1. MgCuF4 (Cmmm): SevenNet-l3i5 (machine-learned potential) minimum optical phonon frequency ω_min at the Γ point (imaginary modes negative) -96.64 1/cm
2. ZrTi3O8 (P-4m2): HSE calculated direct gap E_g,dir 3.729 eV
3. K2Te (Fm-3m), -0.5% biaxial strain in the (110) plane: GGA-PBE volume per atom 46 Å³ per atom [expt.: unstrained K2Te (Fm-3m): volume 45.15 Å³/atom (diffraction)]
4. LiAg2O6 (P321): SevenNet-0 (machine-learned potential) (remark: doubtful: it relaxed to a cell whose proportions differ from the given one's by over 8%) minimum optical phonon frequency ω_min at the Γ point (imaginary modes negative) -138.0 1/cm
5. NbTi₃Si₄ (Pmmm): GGA-PBE density of states within about 0.2 eV of the Fermi energy 0.612 states/eV per atom
6. ZrSc₂As₂S₂ (Pmmm), +3% (010) biaxial strain: SevenNet-l3i5 (machine-learned potential) total energy per atom referenced to zero strain 21.05 meV atom⁻¹, average in-plane stress (tensile positive) 4.898 GPa
7. CoFe₄ (R3̄m), -3.6% (0001) biaxial strain: DFT-LDA (remark: doubtful) density of states within about 0.2 eV of the Fermi energy 1.494 states/eV per atom
8. Al₆Se₅S, freestanding sheet: HSE06@PBE E_vac − E_CBM 3.6 eV
9. NiAgCu2 (R3m): MACE-MPA-0 (machine-learned potential) (remark: without LO-TO splitting) highest Γ-point phonon frequency 240 1/cm
10. Cd3Zn3S5Te (P3m1): Stillinger-Weber (force field) elastic tensor component C44 27.39 GPa, Poisson's ratio (Voigt–Reuss–Hill average) 0.322, longitudinal sound velocity v_l (polycrystalline) 5.187 km/s, transverse wave speed c_T in a polycrystalline solid 2.660 km/s, Debye temperature from elastic constants 310.0 K
11. SrAgSF (P4/nmm): HSE06@PBE calculated band gap 2.4 eV
12. NiPtFe (P3m1): r²SCAN net magnetization 1.3 μB/atom
13. CsCl-type SiRu (Pm3̄m): PET-OMAD-S (machine-learned potential) formation energy -0.7 eV per atom [expt.: SiRu (phase not stated): formation enthalpy -15.9 kcal/mol (298 K)]
14. NiAs-type MoN (P63/mmc), +3% uniaxial strain along [1-100], other dimensions held: DFT-LDA density of states within about 0.2 eV of the Fermi energy 0.492 states/eV per atom, mean carrier speed at the Fermi energy 6.609 10⁵ m/s
15. Mg₃P₂ (P3̄m1), -1% (0001) biaxial strain: GGA-PBEsol minimum optical phonon frequency ω_min at the Γ point (imaginary modes negative) 167.0 1/cm, mean electronic dielectric constant ε_∞ 9.247, static refractive index n(0) averaged over directions 3.041
16. GeCrTe₃, freestanding sheet: r²SCAN IP 5.1 eV
17. VHfS₂Se₂, freestanding sheet: GGA-PBEsol formation energy -1.1 eV per atom
18. SnCoCu₂Se₄ (Fmm2), [001] axis strained uniaxially by -1.5%: GGA-PBEsol lattice constant a 7.959 Å, unit-cell parameter b 8.023 Å, unit cell dimension c 10.89 Å, mass per unit volume 5.928 g cm⁻³, mean nearest-neighbor separation 2.367 Å, minimum distance from Sn to its nearest neighbors 2.634 Å [expt.: unstrained SnCoCu2Se4 (tetragonal, I-42m): density 5.6699 g/cm³ (X-ray density)]
19. CdCsBr₃ (P6₃/mmc), [0001] axis strained uniaxially by -0.5%: PBE0 calculated direct gap E_g,dir 4.674 eV [expt.: unstrained CdCsBr3 (P63/mmc): optical gap 4.1 eV (experimental value quoted from earlier work)]
20. LiAuPd₂ (Fm3̄m): PET-MAD-S 1.6 (machine-learned potential) formation energy -0.3 eV per atom
21. Al2PSb (R3m): GGA-PBEsol formation energy -0.3 eV per atom
22. B₂NP (P3m1), +1% (112̄0) biaxial strain: GFN1-xTB (tight binding) total energy per atom referenced to zero strain 3.134 meV atom⁻¹, average in-plane stress (tensile positive) 5.473 GPa
23. rutile VO₂, [001] axis strained uniaxially by +2%: r2SCAN+rVV10 net magnetization 0.3 μB/atom
24. SnNb₂Ba₃O₉ (Cmmm): GGA-PBE density of states within about 0.4 eV of the Fermi energy 0.240 states/eV per atom
25. LuGe₂TaO₆ (P4/mmm): GGA-PBEsol volume per atom 14 Å³ per atom
26. ordered Zr₀.₅Ti₀.₅O₂ (P2/c), +2% (010) biaxial strain: BLYP (remark: doubtful: it includes the strain energy of another functional's geometry) total energy per atom referenced to zero strain -6.243 meV atom⁻¹
27. tetragonal perovskite TiPbO₃: HSE calculated band gap 3.2 eV
28. rhombohedral Al4C3 (R-3m), -1.6% biaxial strain in the (0001) plane: PBE+D3 hole conductivity effective mass (directional harmonic mean) 0.806 m0, total energy per atom referenced to zero strain 8.311 meV atom⁻¹, average in-plane stress (tensile positive) -7.565 GPa
29. Sb2Se2Te, sheet: r²SCAN m_e* 0.15 m0
30. ordered KSnP₀.₅Sb₀.₅ (P3m1): rev-vdW-DF2 elastic tensor component C13 15.24 GPa, elastic tensor component C33 34.77 GPa, elastic tensor component C44 16.01 GPa, Poisson's ratio (Voigt–Reuss–Hill average) 0.242, longitudinal sound velocity v_l (polycrystalline) 3.428 km/s, transverse wave speed c_T in a polycrystalline solid 2.001 km/s
31. ZnCdGeO₄ (Imma), in the CdZnSnO₄ lattice: HSE06@PBE calculated direct gap E_g,dir 1.891 eV
32. ordered Hf₀.₂₅Zr₀.₂₅Ti₀.₅Si (Pm), +3.6% (001) biaxial strain, out-of-plane dimension fixed: GGA-PBEsol density of states within about 0.2 eV of the Fermi energy 0.308 states/eV per atom, total energy per atom referenced to zero strain 43.10 meV atom⁻¹, average in-plane stress (tensile positive) 11.30 GPa